Simulation summary

ZnMn₂CdSe₄ [Pm] by GGA-PBE (remark: not the ground state) -> cell volume per atom 26.2 Å3/atom
trigonal GeSb₄Te₇ by rev-vdW-DF2 -> cell volume per atom 32.9 Å3/atom
Zn₃Se₂Te [P3̄m1] by r²SCAN -> cell volume per atom 20.3 Å3/atom
Al₃Cu₃Ru₄ [C2/m], (001)-plane biaxial strain: +1.5% by PET-OMAD-S (machine-learned potential) -> cell volume per atom 12.9 Å3/atom
ordered Sn₀.₅Ge₀.₅O₂ [Cmmm], (001)-plane biaxial strain: +3% by GGA-PBEsol -> cell volume per atom 11.2 Å3/atom
HfSn₂SiO₈ [P2] by GGA-PBEsol -> cell volume per atom 10.9 Å3/atom
HfIr3 [Pm-3m] by MACE-MPA-0 (machine-learned potential) -> cell volume per atom 15.7 Å3/atom; vs measured: volume 15.23 Å³/atom (diffraction)
cotunnite (PbCl₂), under uniaxial strain of -0.8% in the [100] direction by SevenNet-l3i5 (machine-learned potential) -> cell volume per atom 28.1 Å3/atom; vs measured: unstrained PbCl2 (Pnma): volume 25.91 Å³/atom (diffraction)
Ni₃PdSi₄ [Pmc2₁] by GGA-PBE -> cell volume per atom 13.0 Å3/atom
In₃BiO₆ [R3] by GGA-PBEsol -> cell volume per atom 13.6 Å3/atom
WZr₃HfC₅ [R3m] by GGA-PBEsol -> cell volume per atom 12.0 Å3/atom
HgCu₂Cl₄ [I4̄2m] by r²SCAN -> cell volume per atom 24.0 Å3/atom